orthorhombic Ag2InSbSe4 (space group Cccm, No. 66) was studied in PBEsol, where its V/N equals 22.2 Å3/atom.
Within optB88-vdW, B2 IrAl (biaxially strained by -0.75% in the (111) plane) is found to have a V/N of 13.8 Å3/atom.
Sr3Ta2TiO9 (space group P-3m1) (-1.6% uniaxial strain along [11-20]) was studied in r2SCAN+D3(BJ), where its V/N equals 12.6 Å3/atom.
Within r²SCAN, monoclinic SbB3P3As (space group Cm, No. 8) is found to have a V/N of 17.1 Å3/atom.
Within rVV10, tetradymite-type Bi2Te2Se (space group R-3m, No. 166) (under uniaxial strain of +4.5% in the [11-20] direction) is found to have a V/N of 34.4 Å3/atom.
rhombohedral In4Ga3N6Sb (space group R3m, No. 160) was studied in PBEsol, where its V/N equals 15.9 Å3/atom.
TiAuAg (space group I4mm) was studied in MACE-MPA-0 (machine-learned potential), where its V/N equals 17.2 Å3/atom.
triclinic C30H12O4 (space group P-1, No. 2) (P = 2 GPa) was studied in PET-MAD-S 1.6+D3(BJ) (machine-learned potential), where its V/N equals 8.6 Å3/atom. As measured, C30H12O4 (P-1) at ambient pressure has a volume of 9.64 Å³/atom (100 K, diffraction).